First-principles data

| crystal | symmetry | method | remark | result | measured |
|---|---|---|---|---|---|
| ScAlCO | P3m1 | r2SCAN+rVV10 | - | calculated least direct gap 2.80 eV | - |
| Cs2LiScCl6 | R-3m | HSE06 | - | calculated least direct gap 5.41 eV | - |
| LiDyO2 | Pnma | HSE06 | 4f levels left out | calculated least direct gap 6.40 eV | - |
| Ba3(BO3)P | P63/mmc | r²SCAN | - | calculated least direct gap 2.02 eV | - |
| PbAs2O6 | P-31m | HSE06+D3 | - | calculated least direct gap 4.40 eV; density 6.74 g/cm³; energy above competing phases -90 meV/atom | density 6.42 g/cm³ (288 K, specific gravity 15/15 C, crystalline salt) |
| Rb2SrHgF6 | P21/c | LDA | - | calculated least direct gap 3.49 eV | - |
| ordered K0.5Li0.5NbO3 | R3 | HSE06+D3 | - | calculated least direct gap 4.44 eV; density 4.55 g/cm³; energy above competing phases 68 meV/atom | - |
| TaNbO5 | Cm | HSE06 | - | calculated least direct gap 4.48 eV | - |
| cristobalite silicon dioxide | P41212 | HSE06 | - | calculated least direct gap 7.63 eV | SiO2 (P42/mnm): optical gap 8.75 eV (single crystal, 290 K, optical absorption threshold) |
| ErLuCl6 | C2 | HSE06 | 4f levels left out | calculated least direct gap 6.20 eV | - |
| HfGeS4 | P2/m | HSE06 | - | calculated least direct gap 1.47 eV | - |
| KCdAs | P4/nmm | HSE06 | - | calculated least direct gap 0.83 eV | - |
| PdHf2S6 | P-3m1 | HSE06 | - | calculated least direct gap 1.66 eV | - |